First-principles data

DFT-HSE06 gives the (001) face of Nb₂O₂F₃ in #15 (13.4 Å film) a calculated bandgap of 0.0 eV.
r2SCAN+D3(BJ) predicts that Y2Sc6O in Fm-3m has a density of states within about 0.4 eV of the Fermi energy of 1.413 states/eV per atom.
DFT-PBEsol predicts that substitutional aluminum on the germanium site (Al_Ge) in FeB-type ZrGe (1 in 16) has a substitution energy of 0.6 eV.
HSE06+D3(BJ) gives a neutral zirconium-on-hafnium antisite defect (Zr_Hf) in Hf₂ZrSn₂Se₁₀ in #2 (30-atom cell) (remark: doubtful: the average over energy may be far from the value at the Fermi level itself, and can even change the other way) a density of states within about 0.4 eV of the Fermi energy of 0.093 states/eV per atom.
DFT-r2SCAN gives substitutional chlorine on the sulfur site (Cl_S) (site 5 of 6) in Zn₇S₆Te in #1 (1 in 12) a unit cell dimension a of 3.931 Å, a b lattice parameter of 8.752 Å, a c-axis length of 9.576 Å, an average distance from the dopant site to its 4 nearest neighbors of 2.563 Å and an atomic volume change ΔΩ/Ω0 of 2.653 %.
DFT-HSE06 gives zircon-type LuVO4 in I41/amd a calculated bandgap of 4.6 eV. When it is measured, the band gap is 3.76 eV (optical absorption).
r2SCAN-L predicts that MgZn4 in C2/m (remark: doubtful) has a density of states within about 0.4 eV of the Fermi energy of 0.309 states/eV per atom.
DFT-PBEsol gives Rb₃LuF₆ in #12 a compression modulus of 30 GPa.
EV93 predicts that the (11-20) face of Zr₄ZnGaC₂ in #187 (8.2 Å film) has an E_vac − EF of 2.6 eV.
DFT-PBEsol gives the (100) face of CsK₄H₅ in #12 (11.7 Å film) an electron affinity χ of 1.3 eV.
DFT-r2SCAN gives C substituting for N (6-fold site) in Ca3Ta3WN8 in R-3m (1 in 16) a substitution energy of 2.1 eV.
PET-OMat-S (machine-learned potential) predicts that a neutral Pt vacancy (site 1 of 4) in Ca2ScPt7P3 in I-4m2 (26-atom cell, from the pure elements) has an energy of formation of 2.1 eV.
DFT (LDA) predicts that a neutral selenium vacancy defect (Vac_Se) (site 4 of 4) in NbMo₃Se₈ in #187 (36-atom cell, from the pure elements) (remark: doubtful: it includes the strain energy of another functional's geometry) has an energy of formation of 3.5 eV.
vdW-DF2 gives a neutral aluminum-on-zinc antisite defect (Al_Zn) in TiCu₄ZnAl₂ in #123 (32-atom cell, from the pure elements) (remark: doubtful: it includes the strain energy of another functional's geometry) an energy of formation of -0.4 eV.
DFT-r2SCAN gives LiF₂H in #166 an average volume per atom of 8 Å³ per atom.
DFT-r2SCAN predicts that substitutional carbon on the phosphorus site (C_P) in SrGe₂P₂ in #166 (1 in 14) has a density of states within about 0.4 eV of the Fermi energy of 0.095 states/eV per atom.
DFT-r2SCAN predicts that HfTl2Ga in Fmmm has a density of states within about 0.4 eV of the Fermi energy of 0.355 states/eV per atom, an arithmetic mean of the Voigt and Reuss shear moduli of 35.01 GPa, a Young's modulus (Voigt–Reuss–Hill average) of 91.80 GPa, a νH of 0.311, a polycrystalline longitudinal sound velocity of 3.181 km s⁻¹ and a S-wave velocity of the polycrystalline material of 1.666 km s⁻¹.
rVV10 predicts that Cr substituting for Se (site 1 of 3) in ZrSe3 in P21/m (1 in 24) (remark: doubtful: the moment doesn't fit the electron count, so bands are partly filled on this k-mesh) has a density of states within about 0.4 eV of the Fermi energy of 0.208 states/eV per atom, a spin polarization near the Fermi level of 24.91 %, a total spin moment per cell of 4.126 Bohr magnetons and a maximum local spin moment of 3.255 Bohr magnetons.
DFT-PBEsol gives Sr₃In₁₁ in #12 a unit cell dimension a of 12.30 Å, a b lattice parameter of 14.15 Å and a c-axis length of 4.820 Å.
DFT-HSE06 predicts that neutral interstitial fluorine (Fᵢ) in YScGa₂N₄ in #10 (32-atom cell) has a calculated width of the largest electronic gap close to EF of 2.115 eV and a calculated energy separation between the highest filled and lowest empty states of 0.000 eV.
DFT-HSE06 predicts that a neutral palladium-on-lanthanum antisite defect (Pd_La) in La₃IrPd₂Sn₃ in #189 (27-atom cell) has a density of states within about 0.4 eV of the Fermi energy of 0.419 states/eV per atom.
DFT (LDA) gives neutral interstitial hydrogen (Hᵢ) in Ag₃In₇Sn₂ in #156 (36-atom cell) a density of states within about 0.4 eV of the Fermi energy of 0.388 states/eV per atom.
SCAN gives a neutral bromine vacancy defect (Vac_Br) in Rb₂MgCl₂Br₂ in #139 (35-atom cell, from the pure elements) (remark: doubtful: it includes the strain energy of another functional's geometry) an energy of formation of 4.5 eV.
HISS predicts that a neutral zinc vacancy defect (Vac_Zn) (site 2 of 3) in MgZn₇O₈ in #121 (32-atom cell) has a calculated width of the largest electronic gap close to EF of 1.490 eV, a calculated energy separation between the highest filled and lowest empty states of 1.479 eV, a total spin moment per cell of 2 Bohr magnetons and a maximum local spin moment of 0.468 Bohr magnetons.